Formula  Space group  System  Functional  Remark  Result  measured
orthorhombic Hg2PbP2  Cmcm, orthorhombic  -  LAK  doubtful: it includes the strain energy of another functional's geometry  E_f 0.30 eV per atom  -
β-GaS  P63/mmc  started as P63/mmc  GW (G0W0@PBE)  -  calculated band gap 2.36 eV  band gap = 2.59 eV (beta polytype, hexagonal, 77 K)
SrHfSb6  Cm  at 6 GPa  GGA-PBE  -  maximum first-shell bond length around hafnium 3.113 Å; (V − V0)/V0 -11.41 %  -
ordered Zn0.5Hg0.5Br2  -  atomically thin sheet, under an in-plane biaxial strain of +3.6%  GGA-PBEsol  -  calculated band gap 2.12 eV  -
Hf3V2N5  R-3m  -  SevenNet-0 (machine-learned potential)  -  lowest zone-center optical phonon frequency (negative if imaginary) 62.19 1/cm  -
trigonal RuRh  P3m1, trigonal  -  GGA-PBEsol  -  ρ 12.62 g cm⁻³; average distance from each atom to its closest neighbor 2.623 Å; lattice parameter a 2.691 Å; length of lattice vector c 17.12 Å; avg. NN distance at the Rh site (12 neighbors) 2.676 Å  -
orthorhombic ordered Hf0.5Ti0.5SiO4  Pmmm, orthorhombic  (010)-plane biaxial strain: -4.5%  PET-OMAD-S+D3(BJ) (machine-learned potential)  -  mean atomic volume 8.9 A^3/atom  -
orthorhombic InB7P8  Pmm2, orthorhombic  at 3 GPa  r2SCAN+D3(BJ)  -  lattice parameter a 3.243 Å; lattice parameter b 6.707 Å; length of lattice vector c 11.63 Å; ρ 2.877 g cm⁻³; average distance from each atom to its closest neighbor 1.867 Å; shortest bond length from B to its first coordination sphere 1.761 Å  -
cubic NaBaCeAsO6  F-43m, cubic  (001)-plane biaxial strain: -1.5%  GGA-PBEsol  -  strain energy per atom 6.875 meV/atom; ⟨σ∥⟩ (tension positive) -5.294 GPa  -
hexagonal Ca3SSe2  P-6m2, hexagonal  -  GGA-PBE  -  lattice parameter a 4.102 Å; length of lattice vector c 21.13 Å; ρ 3.345 g cm⁻³; average distance from each atom to its closest neighbor 2.932 Å  -
monoclinic CoIrAl5  Cm, monoclinic  -  MACE-MPA-0 (machine-learned potential)  -  mean atomic volume 14.2 A^3/atom  -
tetragonal TiVO4  I-4m2, tetragonal  -  PET-OMat-S (machine-learned potential)  -  elastic constant C11 107.6 GPa; elastic constant C12 332.2 GPa; elastic constant C13 127.2 GPa; elastic constant C33 188.5 GPa; elastic constant C44 42.78 GPa  -